{"formula": "orthorhombic In₂AlN₃", "sg": "Cmc2₁, No. 36", "xc": "r²SCAN", "average volume per atom [Å³/atom]": 13.6}
{"formula": "hexagonal perovskite rubidium magnesium hydride", "case": "temperature: 300", "xc": "r²SCAN", "phonon thermal conductivity along the c axis at room temperature from r2SCAN Boltzmann transport calculations [W m-1 K-1]": 7.06}
{"formula": "trigonal CuFe₆Ga₂Ge₂Te₆", "sg": "P-3m1, No. 164", "xc": "r²SCAN", "mass per unit volume [g/cc]": 6.51, "energy above the convex hull of competing phases [meV/atom]": 67, "E_coh [eV per atom]": 3.60, "DOS(EF) [per eV per atom]": 0.25}
{"formula": "trigonal CuBe₄O₄F", "sg": "P3m1, No. 156", "xc": "r²SCAN+U", "average volume per atom [Å³/atom]": 7.8}
{"formula": "hexagonal ErHgGa", "sg": "P6₃mc, No. 186", "xc": "r²SCAN", "modulus of elasticity in shear [GPa]": 53, "elastic modulus [GPa]": 132}
{"formula": "monoclinic Ag₂InAlTe₄", "sg": "Pc, No. 7", "xc": "r²SCAN", "incompressibility [GPa]": 43}
{"formula": "Lu2BeO4", "sg": "Pnma", "xc": "a fit to the RPA's screening (on r²SCAN's bands)", "inverse screening length [Å⁻¹]": 1.44}
{"formula": "orthorhombic Mg₂Ga", "sg": "Pnma, No. 62", "case": "compare: elements", "xc": "PBEsol", "PBEsol equilibrium volume [Å³/atom]": 19.70, "PBEsol formation enthalpy ΔHf at 0 K [eV per atom]": -0.132, "measured": "Mg2Ga (P-62c): volume 20.15 Å³/atom (diffraction), formation enthalpy -27.2 kJ/mol (derived from measured fusion and liquid mixing enthalpies, fusion and mixing calorimetry)"}
{"formula": "cubic Laves phase LuCo2", "sg": "Fd-3m", "xc": "r²SCAN", "mass per unit volume [g/cc]": 11.09, "energy above the convex hull of competing phases [meV/atom]": -22, "E_coh [eV per atom]": 4.79, "DOS(EF) [per eV per atom]": 1.10}
{"formula": "rhombohedral YAlH₆", "sg": "R-3m, No. 166", "xc": "r²SCAN with the gap of HSE06, with independent particles", "k_film(193 nm)": 1.78, "film RI at 193 nm": 1.84}
{"formula": "rhombohedral Fe₃Rh₂", "sg": "R-3m, No. 166", "xc": "r²SCAN", "incompressibility [GPa]": 201}
{"formula": "YCuO2", "sg": "P2/c", "xc": "r²SCAN", "mass per unit volume [g/cc]": 5.30, "energy above the convex hull of competing phases [meV/atom]": 47, "E_coh [eV per atom]": 5.99}
{"formula": "rhombohedral Ti₂Nb₂In", "sg": "R-3m, No. 166", "xc": "r²SCAN", "ΔEf [eV per atom]": -0.07}
{"formula": "Ca2RhO4", "sg": "Cmce", "xc": "r²SCAN", "ΔEf [eV per atom]": -2.25}
{"formula": "tetragonal SnSb₂", "sg": "P4/mmm, No. 123", "case": "(001) slab", "xc": "r²SCAN+rVV10", "vacuum work function [eV]": 4.56}
{"formula": "PbSnSb2Te2", "sg": "P3m1", "xc": "r²SCAN+rVV10", "mass per unit volume [g/cc]": 7.01, "energy above the convex hull of competing phases [meV/atom]": 36, "E_coh [eV per atom]": 3.08}
{"formula": "B1 zirconium mononitride", "xc": "r²SCAN", "magnetization M [μ_B/atom]": 0.00}
{"formula": "monoclinic Cu₄Ge₁₁Te₁₃", "sg": "Cm, No. 8", "xc": "r²SCAN", "mass per unit volume [g/cc]": 6.17, "energy above the convex hull of competing phases [meV/atom]": 82, "E_coh [eV per atom]": 3.14}
{"formula": "triclinic sodium orthostannate", "sg": "P-1, No. 2", "xc": "Boltzmann equation in r²SCAN", "proportion of κL due to wave-like phonon tunnelling at room temperature (Boltzmann equation, r2SCAN) [%]": 14.00, "r2SCAN Boltzmann-transport lattice thermal conductivity anisotropy (highest/lowest direction) at room temperature": 1.16, "lattice thermal conductivity along the least conductive direction at room temperature (BTE, r2SCAN) [W m-1 K-1]": 2.96, "average phonon broadening relative to mode frequency at room temperature from the BTE with the r2SCAN functional [%]": 2.80, "average lattice thermal conductivity at room temperature (r2SCAN) [W m-1 K-1]": 3.16}
{"formula": "MgTa3N4", "sg": "P63/mmc", "xc": "r²SCAN", "mass per unit volume [g/cc]": 12.31, "energy above the convex hull of competing phases [meV/atom]": 77, "E_coh [eV per atom]": 6.91, "DOS(EF) [per eV per atom]": 0.39}
{"formula": "In2SnTa2O6", "sg": "R-3", "xc": "r²SCAN+rVV10", "width of the hyperbolic energy window [eV]": 0.30, "chroma C*": 6, "CIELAB lightness": 72, "CIE a*": 5, "CIE b*": 4, "minimum plasma energy over polarizations [eV]": 0.96}
{"formula": "GaAl(BO3)2", "sg": "P2/c", "xc": "r²SCAN", "energy above the convex hull of competing phases [meV/atom]": 4}
{"formula": "trigonal ScMo₂C₂H", "sg": "P-3m1, No. 164", "case": "spin-orbit: if heavy", "xc": "anisotropic Eliashberg theory in r²SCAN", "superconducting transition temperature from anisotropic Eliashberg theory in r2SCAN, including any correction for spin-orbit coupling [K]": 12.5}
{"formula": "hexagonal Ti₃TaS₄", "sg": "P-6m2, No. 187", "xc": "r²SCAN", "incompressibility [GPa]": 163}